Computed values

OsGa$_{3}$ in P4$_{2}$/mnm, at 6 GPa by r2SCAN → theoretical direct gap E$_{g}$,dir 1.108 eV
Mg3ZnO4 in P3m1 by HSE06 → theoretical direct gap E$_{g}$,dir 3.857 eV
cubic RbBH$_{4}$ in F$\bar{4}$3m by WC → theoretical direct gap E$_{g}$,dir 6.061 eV
rhombohedral Al$_{4}$C$_{3}$ by HSE06 → theoretical direct gap E$_{g}$,dir 2.900 eV
Tl3NbO4 in Imm2, at 6 GPa by HSE06 → theoretical direct gap E$_{g}$,dir 3.193 eV
WSSe in R3m, at 6 GPa by HSE06+D3(BJ) → theoretical direct gap E$_{g}$,dir 2.387 eV [measured: WSSe (alloy, P63/mmc): optical gap = 1.77 eV (1 layer, micro-photoluminescence peak)]
Au$_{4}$In$_{3}$GaO$_{8}$ in P$\bar{3}$m1 by HSE06 → theoretical direct gap E$_{g}$,dir 2.508 eV
BeCd$_{3}$S$_{2}$Te$_{2}$ in R3m by HSE06 → theoretical direct gap E$_{g}$,dir 1.006 eV